Simulation summary

* monoclinic CoPdNi2Si8 [Cm]: r2SCAN meta-GGA V/N 13 A^3/atom
* Sn4Ge7Si [P3m1], +0.8% biaxial strain in the (0001) plane: DFT-LDA V/N 26 A^3/atom
* orthorhombic CsCNSe [Pnma]: MACE-MPA-0 (machine-learned potential) V/N 31 A^3/atom
* κ-Al2O3, -1% isotropic strain within the (001) plane: DFT (PBEsol) V/N 9 A^3/atom [expt.: unstrained Al2O3 (Pna21): volume = 9.03 Å³/atom (diffraction)]
* trigonal Cd4Hg2SSe5 [P3m1]: Stillinger-Weber (force field) V/N 27 A^3/atom
* monoclinic Ag2In2Si [Cm]: DFT-LDA V/N 19 A^3/atom
* In3Ga5N8 [P3m1]: PET-OMAD-S+D3(BJ) (machine-learned potential) V/N 13 A^3/atom
* Cd3SeTe2 [Cm], -1% uniaxial strain along [001]: DFT (PBEsol) V/N 32 A^3/atom